{"compound": "Ca2RhNiGe2", "space_group": "P-4m2", "method": "DFT-HSE06", "calculated bandgap energy [eV]": 0.00}
{"compound": "In2GaAlAs3P", "space_group": "Cm", "system": "+2% biaxial strain in the (001) plane, other dimensions held", "method": "DD-RSH-CAM", "calculated bandgap energy [eV]": 1.05}
{"compound": "triclinic ordered In1.25Ga0.25Al0.5O3", "space_group": "P1", "system": "+2% biaxial strain in the (100) plane", "method": "DFT-PBEsol", "volume per atom [Å³ per atom]": 11.7}
{"compound": "hexagonal ordered Li3Sb0.5As0.5", "space_group": "P-6m2", "system": "1 + 1 superlattice", "method": "BEEF-vdW", "ΔH_f [eV/atom]": -0.65}
{"compound": "tetragonal FeCoSb", "space_group": "P4/nmm", "method": "PET-OMat-S (machine-learned potential)", "bulk modulus [GPa]": 94}
{"compound": "MgCd3Te4", "space_group": "Amm2", "method": "DFT-PBEsol", "minimum optical phonon frequency ω_min at the Γ point (imaginary modes negative) [cm⁻¹]": 27.51}
{"compound": "hexagonal BeLiAs", "space_group": "P6_3/mmc", "method": "PET-OMat-S (machine-learned potential)", "volume per atom [Å³ per atom]": 13.1, "experiment": "BeLiAs (P4/nmm): volume 14.57 Å³/atom (diffraction)"}
{"compound": "Rb2LiIrI6", "space_group": "P-3m1", "system": "at 2 GPa", "method": "PET-OMAD-S (machine-learned potential)", "remark": "without LO-TO splitting", "top zone-centre optical mode [cm⁻¹]": 278}
{"compound": "tetragonal Cu2MgGeSe4", "space_group": "I-42m", "method": "evGW0@r2SCAN", "calculated smallest valence-to-conduction band gap at the same k-point [eV]": 0.933}
{"compound": "tetragonal ordered Sn0.125Ge0.875", "space_group": "I-42m", "method": "DFT-HSE06", "remark": "doubtful: it includes the strain energy of another functional's geometry", "ΔH_f [eV/atom]": 0.03}
{"compound": "Pt2CuSi", "space_group": "P4/mmm", "method": "DFT-r2SCAN", "ΔH_f [eV/atom]": -0.36}
{"compound": "Zr3RhNi2", "space_group": "P4/mmm", "method": "DFT-r2SCAN", "average DOS within approximately ±0.2 eV of the Fermi level [states/eV per atom]": 1.007}